Crystal  Space group  Case  Functional  Mean atomic volume [A^3/atom]  measured
intermetallic KCo2Zn9  P6/mmm  at 9 GPa  MACE-MPA-0 (machine-learned potential)  14.4  -
LaYNb2O8 (lanthanum yttrium niobium oxide)  P2  +0.75% biaxial strain in the (100) plane  DFT-PBEsol  12.9  -
ordered Hf0.4Ti0.6N  C2/m  -0.8% biaxial strain in the (001) plane  DFT-PBEsol  10.1  -
NiSiAs  F-43m  -  DFT-r2SCAN  15.0  -
BaSrZr2O6  P4/mmm  at 8 GPa  rigid-ion Morse (force field)  14.0  -
Li2Sn2O5 (lithium tin oxide)  Ccc2  -  DFT-PBE  15.8  -
Mn2Ni4MgSi  R-3m  -  SevenNet-l3i5 (machine-learned potential)  12.1  -
InGa2N3  I-4m2  +1% uniaxial strain along [001]  DFT-PBEsol  12.7  -
WNbTe4 (tungsten niobium telluride)  P-6m2  at 4 GPa  rev-vdW-DF2  24.1  -
β-V2H  C2/m  +3% biaxial strain in the (001) plane  DFT-PBE  10.0  -
PtCoGeSi  P21  -  DFT-PBE  14.1  -
Pt3IrAl4  R3  -  DFT-PBE  14.7  -
ZnSiN2  P3m1  -  DFT (LDA)  10.2  -
ordered W0.25Mo0.75S2  Pmm2  at 3 GPa  GFN1-xTB (tight binding)  16.7  -
InGaO3 (indium gallium oxide)  R32  -1% biaxial strain in the (0001) plane  DFT-PBEsol  11.1  unstrained InGaO3 (P63/mmc): volume 11.42 Å³/atom (diffraction)
Co3NiC2 (cobalt nickel carbide)  Pm  -  DFT-PBEsol  8.9  -
intermetallic LiCaMg2  P4/mmm  +1.2% biaxial strain in the (001) plane  DFT-PBEsol  25.6  -
Zn7S2Se5  R3m  +2.25% uniaxial strain along [0001]  DFT (LDA)  21.1  -
L11 CuNi  R-3m  -  DFT (LDA)  10.4  -
10H-SiC  P3m1  -2% uniaxial strain along [0001]  Vashishta (force field)  10.2  unstrained SiC (P3m1): volume 10.34 Å³/atom (diffraction)
Gd2FeSbO7  Imma  -  PBE+U  12.9  -
Na2TlFeF6 (sodium thallium iron fluoride)  P21/c  -  PBE+U  15.7  -
CdHg3Zn2O6 (cadmium mercury zinc oxide)  P3m1  at 6 GPa  DFT-r2SCAN  14.4  -
LiAg7O4 (lithium silver oxide)  C2/m  -  DFT-PBEsol  16.5  -